First-principles data

We ran PBE on Fe3GaH (Pm-3m) and found that its density is 7.90 g/cm³, its energy above competing phases is -7 meV/atom, its cohesive energy is 4.03 eV/atom and its states at Fermi level is 0.64 per eV per atom. We ran r2SCAN+rVV10 on LuOF (R-3m) and found that its static permittivity is 9.6. We ran r2SCAN on LuBi2O4Cl (P4/mmm) and found that its volume is 16.4 Å³ per atom. As measured, LuBi2O4Cl (P4/mmm) has a volume of 16.18 Å³/atom (diffraction). When α-ZrNCl is calculated with rev-vdW-DF2, the density is 3.93 g/cm³ and the energy above competing phases is 56 meV/atom. When CdI2 (P-3m1) is calculated with r2SCAN+D4, the computed Kane energy of the transition across the least direct gap is 0.00 eV and the computed height of the onset of absorption above the band gap is 0.43 eV. We ran PBEsol on LuCoIn5 (P4/mmm) and found that its resistivity at 300 K is 13.6 μΩ cm. When Na3RhSi (P4/nmm) is calculated with r2SCAN, from the optical spectrum, the plasma energy of the free electrons is 3.66 eV. We ran r2SCAN+rVV10, from the optical spectrum on Zr4CoP (P4/mcc) and found that its plasma energy of the free electrons is 2.76 eV. When Na2BeI4 (Fddd) is calculated with r2SCAN+rVV10, the density is 3.74 g/cm³, the energy above competing phases is 52 meV/atom and the cohesive energy is 2.78 eV/atom. When Ta2BSe2 (P-3m1) is calculated with optB86b-vdW, the net moment is 0.00 μB per atom. When CuSe (F-43m) is calculated with PBEsol, the resistivity at 300 K of a square wire 8 nm wide is 29.1 μΩ cm. When Na2InGaO4 (I-4) is calculated with HSE06, the computed least direct gap is 3.64 eV, the density is 4.24 g/cm³ and the energy above competing phases is 72 meV/atom. When Sc(CN2)F (C2/m) is calculated with HSE06, the computed band gap is 4.92 eV. We ran r2SCAN on BaPtC3 (P-3m1) and found that its energy of formation is -0.20 eV per atom. We ran r2SCAN+rVV10 on BiTeCl (P63mc) and found that its density is 6.23 g/cm³, its energy above competing phases is -27 meV/atom and its cohesive energy is 2.84 eV/atom. When Hf3ZrSn2C2 (P3m1) is calculated with r2SCAN, the width of the hyperbolic range of photon energy is 0.00 eV, the chroma C* is 2, the lightness L* is 74, the redness a* is 1, the yellowness b* is -2 and the least plasma energy over polarisations is 3.38 eV.